First-principles data

* AlGaTi (I41/amd): r2SCAN, from the optical spectrum Drude plasma frequency 3.54 eV
* PtBeSi (Pnma), wavelength: 633, thickness: 10: PBE, from the optical spectrum Drude plasma frequency 3.22 eV
* CuBaSbTe3 (Pmn21): an independent-particle absorption spectrum (r2SCAN, shifted to HSE06's gap) IPA optical dielectric constant 8.61, long-wavelength birefringence in the independent-particle approximation 0.033, static refractive index in the independent-particle approximation 2.93, variation of the optical absorption onset with polarisation 0.03 eV, computed blueshift of the optical absorption onset from the electronic band gap 0.48 eV
* Pb3Ti2O7 (Imm2): r2SCAN+rVV10 ρ_calc 8.05 g/cm^3, energy above the lowest-energy combination of other phases 26 meV/atom, cohesive energy per atom 5.61 eV atom⁻¹
* Zr2Se3 (C2/m): r2SCAN net magnetization 0.00 μB per atom
* CuRuLa4I2 (R-3m): r2SCAN, from the Fermi surface average unscreened plasma frequency 1.95 eV
* TiCaN2 (Pmmn): r2SCAN+rVV10 with independent particles and HSE06's gap, where absorption reaches 1 per μm photon energy at α = 1 × 10⁴ cm⁻¹ 1.85 eV
* NaCl-type SnS: r2SCAN net magnetization 0.00 μB per atom
* TiAg2O3 (C2/m): an independent-particle absorption spectrum (r2SCAN, shifted to HSE06's gap) birefringence at 589 nm 0.054, refractive index at 589 nm 2.59, computed blueshift of the optical absorption onset from the electronic band gap 0.20 eV
* spinel-type BeP2N4: r2SCAN, of the electrons alone, at long wavelengths n 2.240, birefringence 0.000
* m-Ni4B3: r2SCAN net magnetization 0.00 μB per atom
* Ir3Mg (Imm2): r2SCAN computed electronic band gap 0.00 eV
* NiAs-type BaO (P63/mmc): HSE06 computed electronic band gap 3.82 eV [measured: BaO (phase not stated): band gap 3.98 eV (2 K, direct, at X)]
* carrollite (Co2CuS4): r2SCAN Drude plasma frequency calculated with r2SCAN 2.57 eV, r2SCAN resistivity of a square wire of width 8 nm at 300 K 114.8 μΩ·cm, electrical resistivity due to phonon scattering at 77 K, calculated with Ziman's formula and the r2SCAN functional 10.30 μΩ·cm, relative temperature coefficient of the electron-phonon resistivity, d(ln ρ)/dT, at 300 K 0.397 % per K, electron transport lifetime τ_tr at 300 K (Drude model, r2SCAN) 7.9 fs, resistivity anisotropy ρ_max/ρ_min (r2SCAN) 1
* Bi2SnTe4 (R-3m): r2SCAN with spin-orbit coupling E_inv (r2SCAN, negative for inverted bands) -0.14 eV
* LuTiNbO6 (Imm2): HSE06 ΔH_f -2.94 eV atom⁻¹
* LiGeSbTe3 (P3m1): r2SCAN clamped-ion permittivity ε_∞ computed with the r2SCAN functional 24.33
* PbTlCa2 (Fm-3m): PBE ρ_calc 6.72 g/cm^3, energy above the lowest-energy combination of other phases -8 meV/atom, cohesive energy per atom 2.69 eV atom⁻¹, N(E_F) 0.61 per eV per atom
* Hg4AcCs (P6/mmm): r2SCAN ρ_calc 9.25 g/cm^3, energy above the lowest-energy combination of other phases 8 meV/atom, cohesive energy per atom 1.43 eV atom⁻¹, N(E_F) 0.62 per eV per atom
* Ag7Pd2Pr (P4/mmm): r2SCAN r2SCAN resistivity of a square wire of width 8 nm at 300 K 17.8 μΩ·cm
* NaSb (P4/mmm): r2SCAN net magnetization 0.00 μB per atom
* BiOAt (P4/nmm): r2SCAN clamped-ion permittivity ε_∞ computed with the r2SCAN functional 8.27
* YP2O6F (I-42d): r2SCAN net magnetization 0.00 μB per atom
* TaTeSe (Cm): r2SCAN+rVV10 ΔH_f -0.65 eV atom⁻¹
* Ga2CdI2Br6 (P-3): r2SCAN ρ_calc 3.39 g/cm^3, energy above the lowest-energy combination of other phases 35 meV/atom, cohesive energy per atom 2.42 eV atom⁻¹
* PaP3 (C2/m): r2SCAN square root of the Fermi-surface average of v_F² 2.80 10⁵ m/s
* LaKS2 (R-3m): DD-r2SCANH with spin-orbit coupling computed electronic band gap 4.27 eV [measured: LaKS2 (R-3m): band gap 3.82 eV (doped, band edge in photoluminescence excitation)]
* Heusler InZrAu2: PBEsol logarithmic average phonon frequency ω_log 7.1 meV, London magnetic penetration depth of the defect-free crystal 46 nm, superconducting coherence length in the clean limit 1358 nm, twice the first moment of the Eliashberg function α²F(ω) 49 meV²
* TiHf (P-6m2): r2SCAN ΔH_f 0.06 eV atom⁻¹
* ReNa2P2 (Ibam): r2SCAN+rVV10, from the optical spectrum Drude plasma frequency 2.36 eV
* Ti7Cd5PbO20 (P1): at 0 K, r2SCAN maximum r_ij^S 35.59 pm/V, largest n³r at constant strain 463.6 pm/V, clamped (n³r/ε)_max with ε along the field 7.76 pm/V
* NaCrTe2 (P-3m1): r2SCAN ΔH_f -0.77 eV atom⁻¹